Calculations on TiSiGe [Fdd2] (+3% uniaxial strain along [100]) with DFT (r2SCAN) yield a calculated VBM–CBM gap of 0.00 eV.
With DFT (r2SCAN), we obtain for Sn4ZnCa [Immm] a density of states within about 0.2 eV of the Fermi energy of 0.406 states/eV per atom.
With DFT (PBEsol), we obtain for Co6SiSb [P4/mmm] a density of states within about 0.2 eV of the Fermi energy of 1.414 states/eV per atom, a spin polarization near the Fermi level of -34.01 %, a largest atomic spin magnetic moment of 0.588 Bohr magnetons, a MAE per atom (> 0 for easy axis) of 0.016 meV/atom, a uniaxial magnetocrystalline anisotropy constant Ku (positive for easy axis) of 0.226 MJ/m³ and an orbital magnetic moment of the most magnetic element of 0.015 Bohr magnetons.
Calculations on BiTaLi6O8 [Fmm2] (under uniaxial strain of -1% in the [010] direction) with hybrid DFT (HSE06) yield a length of lattice vector a of 12.01 Å, a b of 12.02 Å, a c-axis length of 8.581 Å, a density ρ of 5.999 g/cm^3, an average nearest-neighbor distance of 1.978 Å and a min. Bi–1NN distance of 2.004 Å.
Calculations on Sr4Hg5La [P4/mmm] with optB88-vdW yield a calculated VBM–CBM gap of 0.00 eV.
Calculations on Ge3Sn4C3 [R3m] (P = 2.5 GPa) with DFT (r2SCAN) yield a length of lattice vector a of 3.291 Å, a c-axis length of 59.58 Å, a density ρ of 6.495 g/cm^3, an average nearest-neighbor distance of 2.185 Å, a min. Sn–1NN distance of 2.169 Å and a maximum first-shell bond length around tin of 3.291 Å.
With DFT (LDA), we obtain for Mg3Cd2HgTe6 [Cm] a calculated VBM–CBM gap of 0.99 eV.
With DFT (PBEsol), we obtain for Ga4Mn [Im-3m] (shear strain of +1.5% between the [110] and [001] directions) (remark: not the ground state) a density of states within about 0.2 eV of the Fermi energy of 0.444 states/eV per atom, a spin polarization near the Fermi level of 45.08 %, a largest atomic spin magnetic moment of 0.578 Bohr magnetons, an E_strained − E_unstrained of 0.895 meV/atom and a shear stress of 1.130 GPa. Experiment gives unstrained Ga4Mn (cubic PtHg4 type, Im-3m) an ordered moment of 0.8 μB (for Mn, 1.5 K, neutron powder diffraction).